Simulation summary

Compound & Symmetry & System & observed & Functional & Remark & Result \\
\hline
Mg$_2$Pd$_2$Al & Immm, orthorhombic & uniaxial strain ε = +1% along [001] & - & r2SCAN & - & longest Al–neighbour distance in the first coordination sphere 2.457 angstrom; avg. transverse strain ε$_T$ -0.207 % \\
NaSrAs & F$\bar{4}$3m, cubic & - & - & PBEsol & - & incompressibility 31 GPa \\
K3Ta2PO9 & P-3m1 & - & - & optB88-vdW & - & volume 11.4 Å³/atom \\
Ba2HfSe4 & I4/mmm & +1.5% biaxial strain in the (001) plane, other dimensions held & - & r2SCAN & - & calculated band gap E$_g$ 0.83 eV \\
zinc cyanamide (ZnCN$_2$) & R$\bar{3}$m, rhombohedral & (11$\bar{2}$0) biaxial strain, ε = -0.8% & unstrained ZnCN2 (I-42d): volume = 13.16 Å³/atom (293 K, diffraction) & r2SCAN & - & volume 10.5 Å³/atom \\
SrAgO$_2$ & C2/m, monoclinic & uniaxial strain ε = +2.4% along [001] & - & r2SCAN & without LO-TO splitting & maximum zone-center phonon frequency (no LO-TO splitting) 506 cm^-1 \\
CdAl2S4 & I-4 & on the lattice of CdAl2Se4 & unstrained CdAl2S4 (I-4): band gap = 3.82 eV (single crystal, 295 K, transmittance and reflectance) & WC & - & calculated band gap E$_g$ 2.01 eV \\
Sc$_4$Al$_3$GaO$_{12}$ & P$\bar{1}$, triclinic & - & - & PBEsol & - & heat of formation -3.20 eV atom⁻¹ \\
Ta3Si2 & P4/mbm & - & - & PBEsol & - & C$_{33}$ 315.7 GPa; C$_{44}$ 150.2 GPa; frequency of the highest optical mode at Γ in the computed cell 476.1 cm^-1; Hill-averaged Poisson ratio 0.264; polycrystalline longitudinal elastic wave velocity v$_l$ 5.505 km s⁻¹; isotropic aggregate V$_S$ 3.119 km s⁻¹ \\
InGa4N5 & I-4m2 & - & InGa4N5 (alloy, P63mc): band gap = 2.66 eV (film, 45 nm, band-edge photoluminescence peak) & SOGGA11-X & - & calculated band gap E$_g$ 4.11 eV \\
RuPt & P4/mmm, tetragonal & - & - & GAM & without LO-TO splitting & maximum zone-center phonon frequency (no LO-TO splitting) 212 cm^-1 \\
MoRh & R$\bar{3}$m, rhombohedral & - & - & optPBE-vdW & - & volume 15.0 Å³/atom \\
lithium hexafluorogermanate (Li$_2$GeF$_6$) & P$\bar{3}$1m, trigonal & - & - & SCAN & - & heat of formation -2.96 eV atom⁻¹ \\
ZrTi$_3$Si$_2$Ge$_2$ & Pm, monoclinic & - & - & SevenNet-0 (machine-learned potential) & - & heat of formation -0.74 eV atom⁻¹ \\
Sr$_2$Ru$_4$Ge$_2$AsP & Amm2, orthorhombic & (100) biaxial strain, ε = +2% & - & r2SCAN & - & minimum optical phonon frequency ω$_{min}$ at the Γ point (imaginary modes negative) 99.28 cm^-1 \\
BaMn$_2$P$_2$O & P4/mmm, tetragonal & - & - & HSE06 & - & highest spin moment of any atom 3.966 Bohr magnetons \\
GeSi$_9$ & R3m, rhombohedral & - & - & r2SCAN & - & m$_e$* 0.26 m₀ \\
TiNbB$_4$ & Pmmm, orthorhombic & 1:1 superlattice & - & PBEsol+DMFT & - & maximum long-time d-shell magnetic moment in the paramagnetic phase 0.066 Bohr magnetons; largest instantaneous d-shell moment m$_{inst}$ 1.673 Bohr magnetons; mass enhancement factor 1.077 \\
NiAu3 & I4/mmm & - & - & PET-OMat-S (machine-learned potential) & - & heat of formation 0.06 eV atom⁻¹ \\
VCuAl$_2$ & P4/mmm, tetragonal & - & - & PBEsol & - & C$_{13}$ 102.5 GPa; C$_{33}$ 220.9 GPa; C$_{44}$ 105.8 GPa; free-carrier plasma energy averaged over all directions 4.098 eV; unscreened plasma energy in the basal plane 3.989 eV; Drude plasma frequency for light polarized along c 4.307 eV \\
HgZn3S2Te2 & P3m1 & - & - & Stillinger-Weber (force field) & without LO-TO splitting & maximum zone-center phonon frequency (no LO-TO splitting) 418 cm^-1 \\
Sn$_7$Se$_2$Te$_5$ & C2/m, monoclinic & - & - & r2SCAN & - & volume 30.9 Å³/atom \\
TiMo2AlC2 & P63/mmc & - & - & PET-MAD-S 1.6 (machine-learned potential) & - & C$_{44}$ 129.0 GPa; Hill-averaged Poisson ratio 0.257; polycrystalline longitudinal elastic wave velocity v$_l$ 7.046 km s⁻¹; isotropic aggregate V$_S$ 4.028 km s⁻¹; θ$_D$^el 578.7 K \\
ScCo2Al & Fm-3m & - & - & PBEsol & - & minimum optical phonon frequency ω$_{min}$ at the Γ point (imaginary modes negative) 224.8 cm^-1 \\
tin niobate (SnNb$_2$O$_6$) & C2/c, monoclinic & uniaxial [100] strain of -3.6%, laterally clamped & unstrained SnNb2O6 (C2/c): optical gap = 2.3 eV (powder, diffuse reflectance) & DD-RSH-CAM & - & calculated band gap E$_g$ 2.64 eV \\
BaInCu$_2$ & R3m, rhombohedral & - & - & PBEsol & - & heat of formation -0.11 eV atom⁻¹ \\
rubidium aluminate (RbAlO$_2$) & I$\bar{4}$2d, tetragonal & - & - & PBEsol & - & m$_e$* 0.37 m₀ \\
Sr$_2$SSe & R3m, rhombohedral & - & - & LDA & - & calculated band gap E$_g$ 2.24 eV \\
trimanganese silicide (Mn$_3$Si) & Pm$\bar{3}$n, cubic & - & - & PBEsol+SOC & - & total magnetic moment per atom 0.40 μ_B/atom \\
Cd$_2$Ge$_2$AsP$_3$ & C2, monoclinic & uniaxial strain ε = -2% along [100] & - & HSE06 & - & lattice parameter a 12.12 angstrom; unit-cell edge length b 5.847 angstrom; cell parameter along the c axis 5.855 angstrom; density 4.860 g cm⁻³; average nearest-neighbor distance 2.398 angstrom; shortest As nearest-neighbour distance 2.425 angstrom \\
ScHfAg & P21/m & - & - & PBEsol & - & volume 20.0 Å³/atom \\
Sb$_4$S$_3$SeTe$_2$ & R3m, rhombohedral & +5.4% [11$\bar{2}$0]/[1$\bar{1}$00] shear strain & - & rev-vdW-DF2 & doubtful: the gap is so narrow that the bands may be crossed or inverted & calculated band gap E$_g$ 0.08 eV \\